First-principles data

| formula | space group | case | measured | theory | result |
|---|---|---|---|---|---|
| As1 Ga1 | P4₂/mnm | - | As1 Ga1 (cubic, F-43m): band gap = 1.42 eV (direct) | GW (G0W0 from HSE06) | calculated minimum direct band gap 1.695 eV |
| As1 B1 N4 Si1 | R3 | on the lattice of BSiPN4 | - | DD-RSH-CAM | calculated minimum direct band gap 7.804 eV |
| H2 I1 La1 | R-3m | +1.5% shear strain between [11-20] and [1-100] | - | HISS | calculated minimum direct band gap 3.816 eV |
| alpha-PbO2-type GeO₂ | - | -0.75% biaxial strain in the (001) plane | unstrained GeO2 (rutile, P42/mnm): optical gap = 5.35 eV (direct-allowed transition) | HSEsol | calculated minimum direct band gap 4.024 eV |
| tetragonal rutile SnO₂ | - | - | band gap = 3.5 eV (rutile) | DSH | calculated minimum direct band gap 4.104 eV |
| Cu1 S1 Tl1 | P4/nmm | on the lattice of TlCuSe | - | TM | calculated minimum direct band gap 0.853 eV |
| CdSbO2F | P21/m | -0.5% biaxial strain in the (100) plane | - | RS-DDH | calculated minimum direct band gap 4.009 eV |
| Ga2O3 | Pbcn | +1% uniaxial strain along [001] | unstrained Ga2O3 (β, monoclinic, C2/m): smallest direct gap = 4.76 eV | DD-r²SCANH | calculated minimum direct band gap 5.530 eV |
| Sr3Ti2ZrO9 | P-3m1 | +2.4% biaxial strain in the (0001) plane, other dimensions held | - | GW (G0W0 from HSE06) | calculated minimum direct band gap 4.206 eV |
| Al5 As3 In1 P3 | P3m1 | -3% biaxial strain in the (0001) plane | - | HSE06 | calculated minimum direct band gap 1.840 eV; energy relative to the unstrained structure 23.11 meV atom⁻¹; mean in-plane stress σ_∥ (positive = tensile) -5.695 GPa |
| Ag2 Ge1 S3 | Cc | +1% biaxial strain in the (010) plane, other dimensions held | unstrained Ag2 Ge1 S3 (Cmc21): smallest direct gap = 2.13 eV (powder, UV-vis diffuse reflectance) | HSE03 | calculated minimum direct band gap 1.354 eV |
| Ga1 K1 S4 Sn1 | I-4 | +1.5% biaxial strain in the (001) plane | unstrained Ga1 K1 S4 Sn1 (cubic, Pa-3): band gap = 2.1 eV | CAM-B3LYP | calculated minimum direct band gap 6.103 eV |
| cubic perovskite KMgF₃ | - | +3.38% shear strain between [001] and [110] | - | LDA | calculated minimum direct band gap 7.671 eV |
| Mg3 Se3 Te1 Zn1 | Pm | on the lattice of Cd3ZnSe3Te | - | GW (G0W0 from HSE06) | calculated minimum direct band gap 3.306 eV |
| Ga7 In1 S2 Se6 | P3m1 | -2% uniaxial strain along [11-20] | - | LDA | calculated minimum direct band gap 0.879 eV |
| Hg4CdS5 | R3m | - | - | HSE06 | calculated minimum direct band gap 0.619 eV |
| Al1 In1 N2 | R-3m | +1.6% biaxial strain in the (11-20) plane | Al0.5In0.5N (alloy, wurtzite, P63mc): optical gap = 2.56 eV (film, sputtered on sapphire, degenerate n-type 10^20-10^21 cm-3, Burstein-Moss shifted) | DSH | calculated minimum direct band gap 3.200 eV |
| Al1 Ga1 In1 P3 | P3m1 | +1.5% biaxial strain in the (0001) plane, other dimensions held | - | TASK | calculated minimum direct band gap 1.991 eV |
| InAl3P2Sb2 | R3m | - | - | HSE12s | calculated minimum direct band gap 1.160 eV |
| In1 N2 Sc1 | I4₁/amd | - | - | DD-RSH-CAM | calculated minimum direct band gap 2.700 eV |
| wurtzite GaP | P63mc | +1.5% biaxial strain in the (11-20) plane, other dimensions held | GaP (P63mc): band gap = 2.19 eV (nanostructure, film, 10 K, photoluminescence excitation) | sX-LDA | calculated minimum direct band gap 1.722 eV |
| CsYTe2 | R3m | on the lattice of CsBiTe2 | - | r²SCAN | calculated minimum direct band gap 2.342 eV |
| Al2 N5 Sc3 | R-3m | +2% biaxial strain in the (0001) plane | - | SCAN0 | calculated minimum direct band gap 3.962 eV |
| Bi2SeO6 | Ccce | - | - | DD-RSH-CAM+SOC | calculated minimum direct band gap 3.861 eV |